First-principles data

Crystal & Symmetry & System & Method & Remark & Calculated min. direct gap [eV] & lab value \\
\hline
zinc-blende silicon carbide & - & +2% strain applied along the [110] axis & PBE & - & 4.378 & unstrained SiC (3C, F-43m): smallest direct gap 5.8 eV (X5v-X1c critical point transition, assigned with band calculation, reflectivity) \\
BaFCl & No. 129 & in the SrFCl lattice & PBEsol & - & 4.744 & - \\
ScGaN2 & P3m1 & - & rSCAN & - & 2.807 & - \\
TiSiO4 & F-43m & - & HSE03 & - & 5.755 & - \\
AlBNP & P3m1 & +1% uniaxial strain along [11-20] & LDA & - & 1.380 & - \\
boron nitride & No. 216 & biaxially strained by -2% in the (001) plane & GW (G0W0@PBE) & - & 11.07 & BN (hexagonal (layered), P63/mmc): smallest direct gap 6.42 eV (film, 300 K, photocurrent excitation spectroscopy) \\
cubic aluminum arsenide & - & +1.5% strain applied along the [001] axis & LDA & - & 2.015 & unstrained AlAs (F-43m): smallest direct gap 3.0 eV (approximate) \\
CaZn$_{2}$As$_{2}$ & No. 164 & at a pressure of 6 GPa & HSE06@PBE & - & 1.424 & - \\
cubic perovskite potassium magnesium hydride & - & - & HSE06 & - & 5.949 & - \\
layered LiRhO2 & R-3m & - & PBEsol & - & 1.400 & - \\
CaWO4 & I41/a & - & PBE & - & 3.950 & - \\
ordered Sc$_{0.5}$In$_{0.5}$N & No. 122 & - & PBE0 & - & 4.174 & - \\
cadmium metaarsenate & No. 162 & +2.25% strain applied along the [0001] axis & HSE06@PBE & - & 4.247 & - \\
AgAlTe2 & I-42d & - & HSE06@PBE & - & 2.012 & band gap 2.27 eV (chalcopyrite, direct) \\
CdZnTe2 & P-4m2 & on the lattice of HgZnTe2 & PBE0 & - & 2.485 & - \\
macedonite (lead titanate) & - & biaxially strained by -1% in the (001) plane & HSE06 & - & 3.958 & - \\
2H-aluminum nitride & - & biaxially strained by +2% in the (0001) plane & HSE06@PBE & - & 5.087 & unstrained AlN (wurtzite, P63mc): band gap 6.2 eV (300 K, direct) \\
ordered In$_{0.25}$Ga$_{0.75}$P & No. 115 & - & PBEsol+D3 & - & 1.337 & - \\
β-cristobalite silica & No. 122 & - & PBEsol & - & 5.779 & SiO2 (P42/mnm): optical gap 8.75 eV (single crystal, 290 K, optical absorption threshold) \\
alpha-B & R-3m & - & optB88-vdW & - & 1.852 & B (amorphous): smallest direct gap 2.08 eV (298 K, onset of direct absorption, tentative assignment, 0.37 um film, optical absorption) \\
lead metaantimonate & No. 162 & at a pressure of 3 GPa & PBEsol & - & 2.276 & - \\
AlPO4 & I-4 & at 8 GPa & LDA & doubtful: it relaxed to a cell whose proportions differ from the given one's by over 8% & 6.609 & - \\
bulk Janus 2H-MoSSe & - & (0001) biaxial strain, ε$_{∥}$ = +2%, ε$_{⊥}$ = 0 & GFN1-xTB (tight binding) & doubtful: it relaxed to a cell whose proportions differ from the given one's by over 8% & 1.083 & - \\
ordered AlSe$_{0.5}$S$_{0.5}$ & No. 160 & in the Ga$_{2}$SeS lattice & rev-vdW-DF2 & - & 1.988 & - \\
zinc-blende InP & F-43m & at 6 GPa & GW (G0W0@LDA) & - & 1.710 & InP (cubic (-43m), F-43m) at ambient pressure: band gap 1.35 eV \\
Ga$_{2}$AlP$_{3}$ & No. 119 & - & PBEsol & - & 1.664 & - \\
MgZnO2 & P-6m2 & +2% biaxial strain in the (0001) plane & PBEsol+D3(BJ) & - & 1.752 & MgZnO2 (alloy, P63mc): band gap 4.5 eV (film) \\
vacancy-ordered double perovskite cesium tellurium chloride & - & - & HSE06 & - & 3.658 & - \\
AlBN$_{2}$ & No. 160 & - & LDA & - & 3.860 & - \\
Ga3AlP4 & I-42m & on the lattice of Ga3AlAs4 & HSE06@PBE & - & 1.970 & - \\
ordered AlP$_{0.25}$As$_{0.75}$ & No. 160 & - & PBE+D3 & - & 2.048 & - \\
fluorite-type mercuric fluoride & - & at a pressure of 3 GPa & LDA & - & 0.631 & - \\